Calculated properties

t-HfO2 | DFT (LDA) | mean atomic volume 10.6 Å^3/atom [measured: HfO2 (P21/c): volume 11.53 Å³/atom (diffraction)]
Rb4P3Br3 (space group Cm, No. 8) | DFT (PBE) | mean atomic volume 46.9 Å^3/atom
monoclinic TiO, under biaxial strain of +2% in the (001) plane | DFT (PBE) | DOS near EF (about ±0.2 eV) 0.339 states/eV per atom
TaCrAlC (space group P63mc) | MACE-MPA-0 (machine-learned potential) | mean atomic volume 13.0 Å^3/atom
PtGe (space group F-43m), at 4 GPa | DFT (PBEsol) | unit cell dimension a 5.493 Å | D_calc 10.73 g/cm^3 | mean nearest-neighbour (NN) spacing 2.379 Å | average of the 4 shortest interatomic distances from the Pt site 2.379 Å
CuSnO2 (space group P4mm), at 2 GPa | r²SCAN+D3(BJ) | DOS near EF (about ±0.2 eV) 0.387 states/eV per atom | average vF 3.815 10⁵ m/s
rutile-type SiO2 | DFT (r2SCAN) | softest optical mode frequency at q = 0 (negative if unstable) 232.4 cm-1 | mean high-frequency relative permittivity 3.258 [measured: SiO2 (amorphous): electronic permittivity 2.13]
H2TeO3 (space group P1, No. 1), at 5 GPa | DFT (PBEsol) (remark: doubtful) | CBM effective mass 0.72 m0
NbCoPb (space group F-43m, No. 216), under biaxial strain of +4.5% in the (110) plane | DFT (PBE) | mean atomic volume 19.3 Å^3/atom
PbGe2ZrTe5 (space group P3m1, No. 156) | rev-vdW-DF2 | formation energy per atom -0.38 eV atom⁻¹
NaLiMg2F6 (space group Amm2), at 2.5 GPa | MS2 | direction-averaged hole mass mh (harmonic mean) 2.228 m0
Nb | DFT (LDA) | DOS near EF (about ±0.2 eV) 1.441 states/eV per atom | average vF 5.865 10⁵ m/s